r²SCAN run on MgSb2O [Pmna] finished: intermediate-to-maximum principal plasma frequency ratio = 0.58, solar absorptivity of a planar surface = 27 %, visible light transmittance of a film 10 nm thick = 10 %, plasmonic FOM (−Re ε/Im ε) at 633 nm = 0.27, reflectance (633 nm) = 77 %, difference in reflectivity between polarization directions at a wavelength of 633 nm = 8 points
r²SCAN run on α-lithium metaborate finished: V/N = 9.2 Å³ per atom; vs expt.: volume 9.26 Å³/atom (diffraction)
r²SCAN run on intermetallic Zr2Nb2In [I4/mmm] finished: r2SCAN logarithmically averaged phonon energy ħω_log = 13.5 meV, clean-limit London penetration depth (r2SCAN) = 60 nm, ξ_clean (r²SCAN) = 63 nm, relative spread of the superconducting gap Δ_k across the Fermi surface in r2SCAN = 63 %, λ⟨ω²⟩ (r2SCAN) = 200 meV²
Boltzmann equation in r²SCAN run on calcium platinum oxide (Ca2Pt3O8) [R-3m], temperature: 300 finished: orientation-averaged phonon thermal conductivity at room temperature from r²SCAN Boltzmann transport calculations = 26.84 W m⁻¹ K⁻¹, minimum over directions of the r2SCAN lattice thermal conductivity (LTC) at room temperature = 16.1 W m⁻¹ K⁻¹, ratio of maximum to minimum directional lattice thermal conductivity at room temperature from the Boltzmann transport equation with the r2SCAN functional = 2.01, mean fractional phonon linewidth at room temperature from r²SCAN Boltzmann transport calculations = 0.66 %, ratio of coherence conductivity κ_c to total lattice thermal conductivity κ_L at room temperature (BTE with the r2SCAN functional) = 0.81 %
r²SCAN+U run on potassium cobalt manganese oxide (KCoMn2O6) [C2/m] finished: V/N = 11.2 Å³ per atom
PBE0 run on lutetium(III) oxide (Lu2O3) [C2/m] finished: V/N = 14.1 Å³ per atom; vs expt.: Lu2O3 (I213): volume 14.02 Å³/atom (diffraction)
r²SCAN, of the electrons alone, at long wavelengths run on barium molybdenum oxide (Ba2MoO5) [P4mm] finished: n_max − n_min = 0.074, refractive index n = 1.937
HSE run on lanthanum gallium oxide (La3GaO6) [Cmc2_1] finished: calculated E_gap = 5.48 eV